crystal, space group, system, measured, theory, remark, result
KInCl3, R3, -, -, r²SCAN, -, calculated largest energy gap near the Fermi level 2.492 eV; calculated occupied-unoccupied gap 2.492 eV
Mn6Co5Pt, Immm, "(001) surface, 6.1 Å film", -, GGA-PBEsol, -, specific surface energy 2.81 J/m2
(110) CaLaZnIn surface, F-43m, 10.7 Å film, -, r²SCAN, -, WF 3.32 eV
ordered TlOCl0.5Br0.5, Pmm2, -, -, LAK, doubtful: it includes the strain energy of another functional's geometry, E_form -0.79 eV atom⁻¹
V5Se4, I4/m, -, -, HSE, -, density of electronic states g(E) within roughly 0.4 eV on either side of the Fermi level 0.446 states/eV per atom
SrCrO4, I41/a, "tungsten at the chromium position, 1 in 4", "undoped SrCrO4 (P21/c): band gap 2.44 eV (powder, UV-visible diffuse reflectance)", DD-RSH-CAM, -, calculated largest energy gap near the Fermi level 6.087 eV; calculated occupied-unoccupied gap 6.087 eV
(100) LaFeSn3 surface, I4mm, 7.0 Å film, -, GGA-PBEsol, -, density of electronic states g(E) within roughly 0.2 eV on either side of the Fermi level 0.897 states/eV per atom; spin polarisation near the Fermi level -59.84 %; largest atomic spin magnetic moment 2.301 Bohr magnetons
SrCa2Zn3, P4/mmm, "(101) surface, 10.5 Å film", -, GGA-PBEsol, -, WF 2.97 eV
MnNi5, P-62m, -, -, GGA-PBEsol, -, vt (polycrystal) 3.149 km/s; elastic-constant Debye temperature TD 476.3 K
Ba2ZnAl, R3m, -, -, LDA, -, density of electronic states g(E) within roughly 0.2 eV on either side of the Fermi level 1.204 states/eV per atom; mean carrier speed at the Fermi energy 2.172 10⁵ m/s
(11-20) HgZn2Se2Te surface, P3m1, 6.3 Å film, -, BLYP+D3, doubtful: it includes the strain energy of another functional's geometry, specific surface energy 0.51 J/m2
PtCoCu2Al4, I4/mmm, -, -, HSE, -, calculated electronic band gap 0.00 eV